First-principles data

Task: estimate the Buckingham (force field) result for anatase titanium dioxide (I41/amd, tetragonal) (-1% (110) biaxial strain) (remark: without LO-TO splitting).
Answer: highest Γ-point phonon frequency 836 cm⁻¹
In the lab, unstrained TiO2 (anatase, I41/amd) shows a highest zone-centre phonon of 639 cm⁻¹ (powder, Raman).

Q: What does DFT-PBEsol give for ordered PbS0.5Te0.5 (Pmm2, orthorhombic) (+3% (100) biaxial strain)?
A: The atomic volume is 31.8 Å³ per atom.

Task: estimate the DFT-PBE result for Ba2La2MnO6 (I4/mmm).
Answer: total magnetic moment per atom 0.36 μ_B/atom

Q: What does DFT-PBEsol give for Th3Tl5 (Cmcm)?
A: The formation enthalpy is -0.22 eV/atom.

Q: What does rigid-ion Morse (force field) give for LiAlO2 (lithium aluminate) (P63/mmc, hexagonal)?
A: The structural energy difference relative to the P3m1 form is -29.67 meV atom⁻¹.

Q: What does DFT-PBE give for Pt2AgNiSi4 (Pm, monoclinic)?
A: The formation enthalpy is -0.36 eV/atom.

Task: estimate the CHGNet 0.3.0 (machine-learned potential) result for MgCdS2 (P3m1) (-1% uniaxial strain along [11-20]).
Answer: atomic volume 24.7 Å³ per atom

Q: What does DFT-PBE give for Au (Fm-3m) (at 4 GPa)?
A: The calculated energy band gap is 0.00 eV.
In the lab, Au (Fm-3m) at ambient pressure shows a band gap of 0 eV (a metal, no gap).